First-principles data

[SCAN] VTi₂HfSi₈ [Pm]: N(E) within ~0.4 eV of EF = 0.371 states/eV per atom
[DFT (PBEsol)] Ag₅In₃S₄ [Cm]: smallest first-neighbour distance of sulfur = 2.343 Å, longest S–X distance (X = first-shell neighbor) = 2.790 Å
[LAK] Zr₂SrBaO₆ [Pmm2], +2.4% uniaxial strain along [001]: electron band mass = 0.64 mₑ
[PET-OMat-S (machine-learned potential)] Ni₂Ir₂GeSi [P3m1]: compression modulus = 178 GPa
[GW (G₀W₀@PBE)] SiC [P3m1], +3% uniaxial strain along [0001]: calculated band gap = 2.46 eV; vs experimental value: unstrained SiC (6H, P63mc): band gap 3.02 eV (298 K)
[WC] VHf₂Se₆, two-dimensional (2D) nanosheet, +1.2% biaxial strain in its plane: N(E) within ~0.2 eV of EF = 0.526 states/eV per atom, spin polarization near EF = 84.70 %, maximum spin magnetic moment on a single atom = 1.161 μB
[DFT (PBEsol)] GeSi₃ [P-4m2], +3% biaxial strain in the (100) plane (remark: without LO-TO splitting): highest-frequency Γ mode without LO–TO splitting = 469 cm⁻¹; vs experimental value: Si0.75Ge0.25 (diamond-type random alloy, Fd-3m): highest zone-centre phonon 502 cm⁻¹ (film, 300 K, Raman scattering)
[Buckingham (force field)] TiO₂ [P3₂21], -0.8% biaxial strain in the (0001) plane: elastic strain energy = 0.300 meV/atom, average in-plane normal stress (+ tensile, − compressive) = -0.288 GPa
[DFT (PBEsol)] W₆CaO₁₈ [P6/mmm]: cell volume per atom = 14.4 Å³ per atom
[DFT (PBEsol)] Cu₄PtFeMn₂ [Pmm2]: D_calc = 10.30 g/cm3, mean NN distance = 2.565 Å, a-axis length = 3.654 Å, unit-cell parameter b = 3.684 Å, unit cell dimension c = 7.364 Å, mean distance between the copper site and the 12 closest atoms = 2.592 Å
[DFT (PBEsol)] TaNbSi₂ [Pmm2]: heat of formation = -0.39 eV per atom
[GLLB-SC] rutile SnO₂ [P4₂/mnm], at 4 GPa: harmonic average of the effective mass of holes over crystal directions = 1.646 mₑ